Computed values

crystal & symmetry & functional & formation energy [eV/atom] & experimental value \\
\hline
WIr & Pmma & r²SCAN & -0.20 & - \\
K$_{12}$BaY$_{13}$BiS$_{25}$ & P1 & r²SCAN & -2.14 & - \\
Ge3As2Te6 & R-3m & r²SCAN+rVV10 & -0.01 & - \\
Sc$_{2}$CrZr$_{3}$N$_{6}$ & P2/m & r²SCAN & -1.83 & - \\
LiCuO$_{2}$ & C2/m & r²SCAN & -1.25 & - \\
MgZrS$_{2}$ & P6$_{3}$/mmc & r²SCAN & -1.69 & - \\
Ta$_{3}$V$_{6}$Hg$_{2}$B$_{16}$ & R-3m & r²SCAN & -0.66 & - \\
1T'-MoTe$_{2}$ & - & r²SCAN+D4 & -0.30 & formation enthalpy -84 kJ/mol (powder, 298.15 K, quoted from O'Hare and Hope) \\
NaLi$_{6}$Pb$_{8}$Cl$_{24}$ & C2 & HSEsol & -1.41 & - \\
Ag$_{2}$PbMgS$_{4}$ & I-4 & r²SCAN+rVV10 & -0.51 & - \\
Hf$_{2}$TaO$_{5}$N & Pca2$_{1}$ & HSE06 & -3.05 & - \\
Sc$_{4}$C$_{3}$ & I-43d & r²SCAN & -0.64 & - \\
KNaTiO2(O2) & C2/c & HSE06 & -2.07 & - \\
SrLaGaO$_{4}$ & Cmcm & HSEsol & -2.91 & - \\
L12 FeNi$_{3}$ & - & r²SCAN & -0.13 & - \\
Hf$_{9}$C$_{4}$N$_{6}$ & P-1 & r²SCAN & -1.58 & - \\
ZnGa$_{26}$N$_{27}$ & F-43m & r²SCAN & -0.60 & - \\
Ca$_{3}$MgBi$_{2}$I$_{2}$ & Cc & r²SCAN & -1.20 & - \\
Na$_{3}$ScCl$_{6}$ & P2$_{1}$/c & r²SCAN+rVV10 & -2.30 & - \\
diaspore (AlO(OH)) & Pnma & r²SCAN & -2.50 & formation enthalpy -2004.1 kJ/mol for Al2O2(OH)2 (diaspore, 298 K) \\
cubic YHO & F-43m & r²SCAN & -2.50 & - \\
AcAl$_{2}$ & P6/mmm & r²SCAN & -0.47 & - \\
Sc$_{6}$Ta$_{2}$C$_{7}$ & Fm-3m & r²SCAN & -0.70 & - \\
TlAgZn$_{7}$Be$_{7}$S$_{16}$ & Cm & r²SCANh & -0.95 & - \\